Simulation summary

Crystal, Symmetry, System, Method, Remark, Volume [Å³/atom], measured
CoAg5, #65, -, HSEsol, not the ground state, 16.2, -
HfTiGe4, #38, ε_biax = -1.2% in the (001) plane, r2SCAN meta-GGA, -, 16.7, -
HfNb5C3N3, #156, -, r2SCAN-L, -, 11.2, -
3R-WS2, R3m, +1% uniaxial strain along [11-20], GFN1-xTB (tight binding), doubtful: it relaxed to a cell whose proportions differ from the given one's by over 8%, 17.1, unstrained WS2 (R3m): volume = 17.74 Å³/atom (diffraction)
Hf2RhCu3, #99, -, r2SCAN-L, -, 15.4, -
LiLuNiSn, F-43m, -1% biaxial strain in the (001) plane, SevenNet-l3i5 (machine-learned potential), -, 16.6, -
TaRhGe, F-43m, -, MS2, -, 17.2, -
PbGe, Cm, at 3 GPa, DFT (PBEsol), -, 29.4, -